Calculations on the (100) surface of ZrNb2C2 in Immm (6.4 Å film) with GGA-PBEsol yield a N(E) within ~0.2 eV of EF of 0.541 states/eV per atom.
Calculations on Ca2CoNiN2 in P42/mnm with r²SCAN yield a lattice parameter a of 5.002 Å and a c lattice constant of 7.047 Å.
With r2SCAN+rVV10, we obtain for the (101) surface of MnCo5Ga4 in P4/mmm (11.1 Å film) (remark: doubtful: the run may have ended in a false, metastable or unconverged electronic or spin state) a net spin moment of 0.80 μB/atom.
Calculations on PbHfO3 in No. 11 with HSEsol yield a calculated band gap of 3.34 eV. As measured, PbHfO3 (perovskite, Pbam) has a band gap of 3.4 eV (optical measurement).
With GGA-PBEsol, we obtain for a (101)-oriented La2Zr2O5Te2 surface in No. 139 (4.1 Å thick film) an E_vac − E_CBM of 3.00 eV.
With GGA-PBEsol, we obtain for a 2D form of VOF3 an E_vac − E_CBM of 6.25 eV.
With HSE12s, we obtain for TiPdP in No. 62 a calculated band gap of 0.00 eV.
With r²SCAN, we obtain for a neutral vacant As site (next to 3 Al and 1 In) in ordered In0.25Al0.75As in No. 24 (pure-element reservoirs, 32-atom supercell) an energy of formation of 3.79 eV.